formula	symmetry	system	measured	functional	remark	result
YGaN2	I41/amd	on the lattice of YAlN2	-	DFT-PBEsol	-	mean distance to the nearest neighbour 2.057 Å; mean distance from the Ga site to its 2 nearest neighbours 1.977 Å
cubic Ca3GeP	Pm-3m, cubic	-	-	SevenNet-0 (machine-learned potential)	-	formation energy -0.67 eV per atom
hcp Hf	P63/mmc, hexagonal	-	-	DFT-r2SCAN	-	density of states within about 0.2 eV of the Fermi level 0.672 states/eV per atom; mean Fermi velocity 4.209 10⁵ m/s
orthorhombic Sn2GeSi5	Cmm2, orthorhombic	-	-	DFT-PBEsol	-	volume 23.6 Å³ per atom
Sn3PbTe4	Pm-3m	-	-	DFT-PBEsol	-	formation energy -0.33 eV per atom
trigonal WMoS3Se	P3m1, trigonal	-2.25% biaxial strain parallel to (0001), zero out-of-plane strain	-	GFN1-xTB (tight binding)	doubtful: it relaxed to a cell whose proportions differ from the given one's by over 8%	theoretical smallest direct gap 1.092 eV
orthorhombic tin silicide (SnSi)	Pmma, orthorhombic	(010)-plane biaxial strain: -2%	-	DFT-PBEsol	-	volume 26.1 Å³ per atom
trigonal TiSiC2	P3m1, trigonal	-	-	DFT-PBEsol	-	lowest optical phonon at the zone centre (negative if imaginary) 86.67 cm⁻¹
orthorhombic Ge2SiN4	Imma, orthorhombic	(001)-plane biaxial strain: -1%	-	SevenNet-0+D3(BJ) (machine-learned potential)	-	energy relative to the unstrained cell 2.113 meV/atom; mean in-plane stress, positive in tension -3.647 GPa
hexagonal In2TeSe	P63mc, hexagonal	-	-	rSCAN	-	mean electron effective mass 0.10 electron masses
monoclinic hafnium zirconium titanium oxide (HfZrTi2O8)	C2/m, monoclinic	(100)-plane biaxial strain: +1%	-	DFT-PBE	-	hole mass (harmonic mean over directions) 1.931 m_e
tetragonal cerium iron silicide (CeFeSi)	P4/nmm, tetragonal	-	-	DFT-PBE	-	largest spin moment on one atom 0.000 μB
cubic AlF3	-	(001)-plane biaxial strain: -1%	-	r²SCAN+D3(BJ)	-	mean electron effective mass 0.57 electron masses
Sc3In3AlN7	Cm	+1% biaxial strain in the (001) plane	-	mBJ	-	mean electron effective mass 0.64 electron masses
trigonal PbSi7C8	P3m1, trigonal	-	-	DFT (LDA)	-	density 4.697 g/cm³; mean distance to the nearest neighbour 1.889 Å; lattice constant a 3.138 Å; lattice constant c 20.72 Å; mean distance from the Pb site to its 4 nearest neighbours 2.147 Å
B2 HfRu	Pm-3m	-1% biaxial strain in the (110) plane	unstrained HfRu (Pm-3m): volume 16.77 Å³/atom (diffraction)	MACE-MPA-0 (machine-learned potential)	-	volume 16.9 Å³ per atom
monoclinic tin cadmium zinc oxide (SnCdZn4O6)	Cm, monoclinic	-	-	SevenNet-l3i5 (machine-learned potential)	without LO-TO splitting	highest zone-center phonon frequency 493 cm⁻¹
monoclinic aluminum zirconium oxide (Al2Zr2O7)	C2/m, monoclinic	at 8 GPa	-	DFT (LDA)	-	mean electron effective mass 1.37 electron masses
cubic Mo-Al compound Mo3Al	Fm-3m, cubic	-	-	DFT-PBE	without LO-TO splitting	highest zone-center phonon frequency 318 cm⁻¹
tetragonal LaCo2GeSi	I4mm, tetragonal	-	-	DFT-PBEsol	-	density of states within about 0.2 eV of the Fermi level 0.835 states/eV per atom
2H-GaP	-	-0.8% strain applied along the [0001] axis	GaP (P63mc): band gap 2.19 eV (nanostructure, film, 10 K, photoluminescence excitation)	DFT-r2SCAN	-	theoretical band gap 1.66 eV
wurtzite InN	P63mc, hexagonal	-	band gap 0.7 eV (photoluminescence)	DFT-HSE06	-	theoretical band gap 0.55 eV
LaTe3	Cmcm	-	-	DFT (LDA)	-	volume 31.2 Å³ per atom
monoclinic SiGe5P8	Pm, monoclinic	-	-	DFT-PBE	-	mean distance from the P site to its 3 nearest neighbours 2.357 Å